Calculated properties

According to r2SCAN+rVV10, tetragonal Sc2GeF8 (space group P4/nmm) has an incompressibility of 27 GPa.

At the DFT-r2SCAN level, tetragonal VRe2Ga (space group P4/mmm) (non-spin-polarized) shows an incompressibility of 273 GPa.

At the DFT-PBE level, rhombohedral TmPd4In3 (space group R-3m) shows an incompressibility of 111 GPa.

At the r2SCAN+rVV10 level, monoclinic RbCrTi3O8 (space group Cm) shows an incompressibility of 153 GPa.

According to DFT-r2SCAN, V4Ru3Ge (space group Im-3m) has an incompressibility of 215 GPa.

According to r2SCAN+rVV10, hexagonal B2O3 (diboron trioxide) (space group P6_3/m) has an incompressibility of 38 GPa. When B2O3 (amorphous) is measured, the bulk modulus is 12.1 GPa (293 K).

According to r2SCAN+U, cubic BeCo2O4 (space group Fd-3m) has an incompressibility of 246 GPa.

According to DFT-PBE, hexagonal Gd2Zn6Ge3 (space group P-62m) has an incompressibility of 75 GPa.

According to DFT-r2SCAN, monoclinic W3Re2B2 (space group C2/c) (non-spin-polarized) has an incompressibility of 345 GPa.

According to DFT-r2SCAN, GdScSb (space group P4/nmm) has an incompressibility of 70 GPa.

At the r2SCAN+U level, monoclinic Be6Fe2O9 (space group Cm) shows an incompressibility of 175 GPa.

According to DFT-PBE, hexagonal NdMg3 (space group P6_3/mmc) has an incompressibility of 37 GPa.

According to DFT-r2SCAN, rhombohedral KInO2 (space group R-3m) has an incompressibility of 101 GPa.

At the r2SCAN+rVV10 level, Cs2LiIr(CN)6 (space group Fm-3m) shows an incompressibility of 32 GPa.

At the DFT-r2SCAN level, NaRh4As3 (space group P4/mmm) shows an incompressibility of 121 GPa.

According to DFT-r2SCAN, hexagonal lanthanum trichloride has an incompressibility of 35 GPa. In experiments on it, the bulk modulus is 30.1 GPa.

According to r2SCAN+rVV10, orthorhombic Ba2Sn (space group Pnma) has an incompressibility of 22 GPa.

At the r2SCAN+U level, rhombohedral La2TeF4 (space group R-3m) shows an incompressibility of 91 GPa.

At the r2SCAN+rVV10 level, tetragonal PrThAsTe (space group P4/mmm) shows an incompressibility of 84 GPa.

According to r2SCAN+rVV10, pyrochroite manganese dihydroxide (space group P-3m1) has an incompressibility of 58 GPa. As measured, it has a bulk modulus of 41 GPa (powder, neutron diffraction under pressure).

According to DFT-r2SCAN, hexagonal ZrCo3B2 (space group P6/mmm) (non-spin-polarized) has an incompressibility of 264 GPa.

At the DFT-r2SCAN level, tetragonal Sc4Sb2O (space group I4/mmm) shows an incompressibility of 90 GPa.

At the r2SCAN+rVV10 level, orthorhombic HoScO2Cl2 (space group Pmmn) shows an incompressibility of 44 GPa.

According to DFT-r2SCAN, Heusler Rh2MnGe (space group Fm-3m) has an incompressibility of 209 GPa.